Simulation summary

## PtPd<sub>5</sub>Si<sub>3</sub> in Amm2, no. 38, +1.5% uniaxial strain along [001]
SevenNet-0 (machine-learned potential) results
mean atomic volume: 15 Å3/atom

## double perovskite Sr<sub>2</sub>GaTaO<sub>6</sub> in Fm-3m, no. 225
DFT-PBEsol results
mean atomic volume: 12 Å3/atom
experiment: Sr2GaTaO6 (I4/m): volume = 12.27 Å³/atom (298 K, diffraction)

## Sc<sub>2</sub>AlN<sub>3</sub> in Immm, no. 71
AM05 results
calculated band gap: 0.4 eV

## InPN<sub>2</sub> in P3m1, no. 156
DFT-PBE results
DOS near E<sub>F</sub> (about ±0.2 eV): 0.131 states/eV per atom

## HgTe in P3221, -1% biaxial strain in the (0001) plane
DFT-r2SCAN results
calculated band gap: 0.9 eV
experiment: unstrained HgTe (F-43m): band gap = 0 eV (a semimetal, at an unstated temperature)

## Ca3BaO in Pm-3m
MACE-MPA-0 (machine-learned potential) results
remark: without LO-TO splitting
top zone-centre optical mode: 197 cm^-1

## o-HfO<sub>2</sub> in Pca2<sub>1</sub>, no. 29
DFT-PBE results
ΔE relative to P21/c: 28.09 meV per atom

## PdNi<sub>3</sub>Pt<sub>2</sub>Si<sub>2</sub> in Pm, no. 6
DFT-PBEsol results
DOS near E<sub>F</sub> (about ±0.2 eV): 0.502 states/eV per atom

## alpha-GeTe, -0.8% biaxial strain in the (11-20) plane
DFT-PBEsol results
E<sub>strain</sub>: 1.065 meV per atom
⟨σ<sub>∥</sub>⟩ (tension positive): -0.832 GPa

## YLuSi<sub>2</sub>O<sub>7</sub> in C2, no. 5
DFT-PBE results
hole effective mass (harmonic mean over directions): 2.507 m_e

## WMoS<sub>2</sub>Te<sub>2</sub> in P-6m2, no. 187, -1% uniaxial strain along [0001]
DFT (LDA) results
E<sub>strain</sub>: 0.443 meV per atom
uniaxial stress (tension positive): -0.629 GPa

## InSb3S6, sheet
HSE06@PBE results
calculated band gap: 1.3 eV